| crystal | space group | case | method | remark | volume [Å3/atom] | lab value |
|---|---|---|---|---|---|---|
| YSc2N3 | #15 | - | PET-OMat-S (machine-learned potential) | - | 12.6 | - |
| L12 Cu3Au | Pm-3m | - | EAM (force field) | - | 13.2 | volume = 13.08 Å³/atom (diffraction) |
| CaCrMnO4 | #31 | - | PBE+U | - | 12.4 | - |
| ordered Nb0.5Ta0.5Ti3Si4 | #25 | - | SevenNet-l3i5 (machine-learned potential) | - | 15.1 | - |
| BiSbS3 | #5 | +1% biaxial strain in the (001) plane | CHGNet 0.3.0 (machine-learned potential) | - | 26.6 | - |
| InP (indium phosphide) | - | -0.5% biaxial strain in the (001) plane | GGA-PBE | - | 26.4 | unstrained InP (F-43m): volume = 25.41 Å³/atom (diffraction) |
| Sc3AlO6 | R3 | - | GGA-PBE | - | 11.1 | - |
| RuCo2Cu | C2/m | +2.4% uniaxial strain along [010] | GGA-PBEsol | not the ground state | 11.5 | - |
| Ga3ScO6 | #148 | R-3 order with 29% unlike pairs | r²SCAN | - | 10.1 | - |
| Se (selenium) | #154 | at 4 GPa | CHGNet 0.3.0 (machine-learned potential) | - | 24.6 | Se (P21/c) at ambient pressure: volume = 28.47 Å³/atom (173 K, diffraction) |
| Hg4As | R-3m | - | GGA-PBE | - | 25.0 | - |
| ilmenite-type manganese metagermanate | #148 | at 20 GPa | GGA-PBEsol | - | 9.5 | MnGeO3 (Pbca) at ambient pressure: volume = 12.20 Å³/atom (diffraction) |